First-principles data

r²SCAN+U predicts that tetragonal FeCr$_2$O$_4$ has a largest atomic moment of 3.32 μB, a magnetisation of 0.31 T and a lead of parallel spins over the best other order of -38 meV per magnetic atom. Experiment gives FeCr2O4 (spinel, Fd-3m) a saturation moment per atom of 0.12 μB.
r²SCAN+rVV10 predicts that a wurtzite BeTe(10$\bar{1}$0) slab in P6$_3$mc has a semilocal electron affinity of 2.82 eV and a semilocal ionisation energy of 5.33 eV.
r²SCAN+rVV10 predicts that rhombohedral Li$_2$BiTaO$_6$ in R3 has a formation energy of -2.17 eV per atom.
r2SCAN gives hexagonal ThNi$_3$ in P6$_3$/mmc a density of 11.13 g/cm³, a cohesive energy of 5.29 eV/atom and a states at Fermi level of 0.337 per eV per atom.
PBEsol gives hexagonal LaCuO$_2$ in P6$_3$/mmc a bulk modulus of 110 GPa. In experiments on LaCuO2 (delafossite, rhombohedral, R-3m), the bulk modulus is 154 GPa (powder, high-pressure XRD).
OFR2 predicts that HfGa2-type TiAl$_2$ has a calculated band gap of 0.00 eV.
r²SCAN+rVV10 predicts that trigonal Zr$_3$Te$_4$ in P$\bar{3}$m1 has a formation energy of -0.99 eV per atom.
rev-vdW-DF2 predicts that GaSe in P-6m2 has a formation energy of -0.56 eV per atom. In experiments on it, the formation enthalpy is -159 kJ/mol (298 K).
PBEsol predicts that the (0001) surface plane of tsumoite (BiTe) has a work function of 4.61 eV.
r2SCAN gives the (010) surface of FeNiP6 in Pna21 (no spin) a surface energy of 0.96 J/m².
r²SCAN+rVV10 gives NaTlBi2Ti2O8 in P21 a holes' least distance to the next band, among the states near their edge of 0.00 eV, a hole mass in the lightest direction of 0.68 mₑ, a hole mass in the heaviest direction of 5.40 mₑ, a distance from the holes' edge to the other spin's of 0.00 eV and a holes' distance to the next band at their edge of 0.15 eV.
r²SCAN+U+rVV10 predicts that orthorhombic V$_2$O$_5$ in Pnma has a volume of 14.4 Å³ per atom. In experiments on V2O5 (Pmmn), the volume is 12.80 Å³/atom (292 K, diffraction).
learned potential, on a structure that it relaxed and DFT didn't gives the (10-17) surface of NiPt2Te2 in R-3m an adsorption energy of H by a learned potential, on a structure that it relaxed and DFT didn't of -0.05 eV.
r2SCAN predicts that HfNi4As2 in P42/mnm has a magnetic moment of 0.00 μB per atom.
r2SCAN gives Ta2Co3Si in P63/mmc a volume of 12.5 Å³ per atom.
r2SCAN gives hexagonal NiWN$_2$ in P6$_3$/mmc a density of 11.81 g/cm³, an energy above competing phases of 94 meV/atom, a cohesive energy of 5.81 eV/atom and a states at Fermi level of 0.02 per eV per atom.
r2SCAN gives the (310) surface of CoBe in Pm-3m (no spin) a work function of 4.48 eV.
r2SCAN gives the (001) surface plane of Ni2NdSi2 in I4/mmm (spin polarisation off) a surface energy of 1.68 J/m².
HSE06 predicts that ilmenite-type MgSnO$_3$ in R$\bar{3}$ (without spin polarization) has a volume of 11.2 Å³ per atom.
r2SCAN gives orthorhombic BiCuSe$_2$ in Pnma a density of 7.11 g/cm³ and a cohesive energy of 3.12 eV/atom.
r2SCAN gives tetragonal Ti$_2$MoBe in P4/mmm a density of 5.77 g/cm³, an energy above competing phases of 61 meV/atom, a cohesive energy of 4.80 eV/atom and a states at Fermi level of 0.95 per eV per atom.
r2SCAN predicts that tetragonal Ba$_4$Sb$_2$O in P4/nmm has a density of 5.24 g/cm³, an energy above competing phases of -37 meV/atom and a cohesive energy of 4.08 eV/atom.
r2SCAN gives orthorhombic Nb$_2$O$_5$ in Pnma a density of 3.53 g/cm³ and a cohesive energy of 6.70 eV/atom. Experiment gives Nb2O5 (phase not stated) a density of 4.568 g/cm³ (single crystal, specific gravity, crystals from hydrosulphate fusion) and a cohesive energy of 6.85 eV per atom (atomization enthalpy at 298 K, from measured heats, thermochemical cycle).
DD-RSH-CAM gives cubic Mg$_{13}$Ti$_3$O$_{14}$ in Pm$\bar{3}$m a calculated excess of the least direct gap over the band gap by DD-RSH-CAM of 0.00 eV.
PBEsol gives cubic TiWRe$_2$ in Fm$\bar{3}$m a magnetic moment of 0.00 μB per atom.
r²SCAN+D4 predicts that monoclinic BiMoO$_4$Cl in P2$_1$/m has a magnetic moment of 0.00 μB per atom.
r2SCAN gives orthorhombic SmAcO$_2$I$_2$ in Pmma a bulk modulus of 23 GPa.
r²SCAN+rVV10 gives orthorhombic Li$_2$HgGeSe$_4$ in Pna2$_1$ a bulk modulus of 36 GPa.
r²SCAN+U+rVV10 predicts that a brucite-type Ni(OH)$_2$(0001) slab has an ionization energy of 3.50 eV.
r²SCAN+rVV10 predicts that Bi2CrV2WO14 in P-1 has a density of 6.44 g/cm³, an energy above competing phases of 61 meV/atom and a cohesive energy of 5.40 eV/atom.
r2SCAN predicts that monoclinic CoAlO$_3$ in P2$_1$/c has an energy above competing phases of 15 meV/atom.
HSE06+D3 gives Sr2SnS3 in P21/m a calculated least direct gap of 0.72 eV, a calculated band gap with spin-orbit coupling of 0.69 eV, a density of 4.25 g/cm³ and an energy above competing phases of 40 meV/atom.